{"compound": "tetragonal BrCoLaNb₂O₇", "space_group": "P4/mmm", "method": "DFT-r2SCAN", "density of states within about 0.4 eV of the Fermi level [states/eV per atom]": 0.240, "spin polarisation near the Fermi level [%]": -96.45, "largest spin moment on one atom [μB]": 2.638}
{"compound": "orthorhombic Ga₆PSb₅", "space_group": "Pmmm", "method": "DFT-HSE06", "density of states within about 0.4 eV of the Fermi level [states/eV per atom]": 0.377}
{"compound": "Zr2Pt2Se5Te3", "space_group": "Pm", "method": "r2SCAN+rVV10", "density of states within about 0.4 eV of the Fermi level [states/eV per atom]": 0.226}
{"compound": "tetragonal copper(II) fluoride", "space_group": "I4/mmm", "method": "DFT-PBEsol", "remark": "not the ground state", "density of states within about 0.4 eV of the Fermi level [states/eV per atom]": 1.208, "largest spin moment on one atom [μB]": 0.664, "lab value": "CuF2 (P21/c): ordered moment 0.75 μB (for Cu, at 1.9 K, by neutron diffraction, on a powder)"}
{"compound": "triclinic Au₂H₈Sn", "space_group": "P-1", "system": "-1.6% uniaxial strain along [100]", "method": "DFT (LDA)", "remark": "doubtful: the average over energy may be far from the value at the Fermi level itself, and can even change the other way", "density of states within about 0.4 eV of the Fermi level [states/eV per atom]": 0.053}
{"compound": "Zr2Zn3Ga", "space_group": "Fmmm", "method": "TASK", "density of states within about 0.4 eV of the Fermi level [states/eV per atom]": 0.415}
{"compound": "rhombohedral Si₃Sn₄", "space_group": "R3m", "method": "DFT-PBEsol", "density of states within about 0.4 eV of the Fermi level [states/eV per atom]": 0.134}
{"compound": "Cr2CN", "space_group": "Pmmn", "method": "DFT-r2SCAN", "density of states within about 0.4 eV of the Fermi level [states/eV per atom]": 0.512, "energy relative to the P-6m2 order [meV/atom]": 8.511}
{"compound": "orthorhombic BaFeP₂Pt", "space_group": "F222", "system": "-4.5% uniaxial strain along [110], other dimensions held", "method": "DFT-PBEsol", "density of states within about 0.4 eV of the Fermi level [states/eV per atom]": 0.668, "largest spin moment on one atom [μB]": 0.814, "energy relative to the unstrained cell [meV/atom]": 15.51, "uniaxial stress, positive in tension [GPa]": -6.694}
{"compound": "trigonal Ba₃Fe₂O₉Ru", "space_group": "P-3m1", "method": "DFT-PBEsol", "density of states within about 0.4 eV of the Fermi level [states/eV per atom]": 0.438, "spin polarisation near the Fermi level [%]": 27.08, "largest spin moment on one atom [μB]": 2.949}
{"compound": "rhombohedral N₇Ru₃Ti₂Zr₂", "space_group": "R3m", "system": "-1.5% biaxial strain in the (0001) plane", "method": "OFR2", "density of states within about 0.4 eV of the Fermi level [states/eV per atom]": 0.370}
{"compound": "Zr4S2Se5Te", "space_group": "P3m1", "system": "+0.75% biaxial strain in the (0001) plane", "method": "sX-LDA", "density of states within about 0.4 eV of the Fermi level [states/eV per atom]": 0.177}
{"compound": "tetragonal AlK₂O₆Ta", "space_group": "P4/mmm", "system": "P4/mmm order with 67% unlike pairs", "method": "DFT-HSE06", "density of states within about 0.4 eV of the Fermi level [states/eV per atom]": 0.448}
{"compound": "triclinic C₆H₁₄AgN₄O₁₂", "space_group": "P-1", "system": "+2% biaxial strain in the (001) plane", "method": "rVV10", "remark": "doubtful: the average over energy may be far from the value at the Fermi level itself, and can even change the other way", "density of states within about 0.4 eV of the Fermi level [states/eV per atom]": 0.109}
{"compound": "tetragonal GaMoZr₄", "space_group": "P4/mcc", "method": "DFT-PBEsol", "density of states within about 0.4 eV of the Fermi level [states/eV per atom]": 1.039, "shear modulus (Hill average) [GPa]": 35.62, "Young's modulus (Hill average) [GPa]": 97.37, "elastic constant C11 [GPa]": 171.1, "elastic constant C12 [GPa]": 102.9, "elastic constant C13 [GPa]": 94.30}
{"compound": "monoclinic La₅P₆Sc", "space_group": "C2/m", "method": "DFT-PBEsol", "density of states within about 0.4 eV of the Fermi level [states/eV per atom]": 0.204}
{"compound": "triclinic Pt₂S₂SeTe", "space_group": "P1", "system": "Cm order with 46% unlike pairs", "method": "DFT (LDA)", "density of states within about 0.4 eV of the Fermi level [states/eV per atom]": 0.295}
{"compound": "tetragonal O₁₂ReW₃", "space_group": "I4mm", "method": "EV93", "density of states within about 0.4 eV of the Fermi level [states/eV per atom]": 0.161}
{"compound": "orthorhombic germanium antimonide", "space_group": "Pmna", "method": "DFT-r2SCAN", "density of states within about 0.4 eV of the Fermi level [states/eV per atom]": 0.426}
{"compound": "Nb10Pb7", "space_group": "P-31m", "system": "-2.4% biaxial strain in the (0001) plane, other dimensions held", "method": "DFT-PBEsol", "density of states within about 0.4 eV of the Fermi level [states/eV per atom]": 0.657, "energy relative to the unstrained cell [meV/atom]": 24.07, "mean in-plane stress, positive in tension [GPa]": -8.314}
{"compound": "orthorhombic Mo₂Te₈TiV", "space_group": "Pmm2", "method": "rev-vdW-DF2", "density of states within about 0.4 eV of the Fermi level [states/eV per atom]": 0.700, "spin polarisation near the Fermi level [%]": -4.53, "largest spin moment on one atom [μB]": 0.431}
{"compound": "orthorhombic Al₅Ni₆Pb", "space_group": "Cmmm", "method": "DFT-PBEsol", "density of states within about 0.4 eV of the Fermi level [states/eV per atom]": 0.412, "shear modulus (Hill average) [GPa]": 53.74, "Young's modulus (Hill average) [GPa]": 144.7, "Poisson's ratio (Hill average)": 0.347, "longitudinal speed of sound in a polycrystal [km/s]": 5.483, "transverse speed of sound in a polycrystal [km/s]": 2.656}
{"compound": "Ru2Co3Si10", "space_group": "R-3m", "method": "DFT (LDA)", "density of states within about 0.4 eV of the Fermi level [states/eV per atom]": 0.355}
{"compound": "trigonal H₉Li₂MgNi₃", "space_group": "P-3m1", "system": "-1.5% biaxial strain in the (0001) plane", "method": "DFT-HSE06", "density of states within about 0.4 eV of the Fermi level [states/eV per atom]": 0.105}
{"compound": "trigonal SSe₈Sn₅Te", "space_group": "P3m1", "method": "r2SCAN+D3(BJ)", "density of states within about 0.4 eV of the Fermi level [states/eV per atom]": 0.117}
{"compound": "orthorhombic HfRh", "space_group": "Pmma", "method": "DFT-HSE06", "density of states within about 0.4 eV of the Fermi level [states/eV per atom]": 0.515}
{"compound": "trigonal Ag₂CuSc₃", "space_group": "P-3m1", "method": "BLYP", "density of states within about 0.4 eV of the Fermi level [states/eV per atom]": 1.023}
{"compound": "tetragonal Al₇N₅P₂", "space_group": "I-4m2", "method": "DFT-r2SCAN", "density of states within about 0.4 eV of the Fermi level [states/eV per atom]": 0.063}
{"compound": "trigonal CoIr₂RuSi₂", "space_group": "P3m1", "method": "HISS", "density of states within about 0.4 eV of the Fermi level [states/eV per atom]": 0.367}
{"compound": "trigonal AlFe₈Ti₃", "space_group": "P3m1", "method": "DFT-PBEsol", "density of states within about 0.4 eV of the Fermi level [states/eV per atom]": 1.177, "spin polarisation near the Fermi level [%]": -6.46, "largest spin moment on one atom [μB]": 1.167}
{"compound": "orthorhombic InSb₂Sn", "space_group": "Cmmm", "method": "DFT-PBEsol", "density of states within about 0.4 eV of the Fermi level [states/eV per atom]": 0.528, "highest zone-centre vibration of the computed cell [cm⁻¹]": 136.9}
{"compound": "tetragonal In₄Mn₄Nb₃Ta₅", "space_group": "I4mm", "system": "at 7.5 GPa", "method": "LDA (VWN)", "density of states within about 0.4 eV of the Fermi level [states/eV per atom]": 0.724}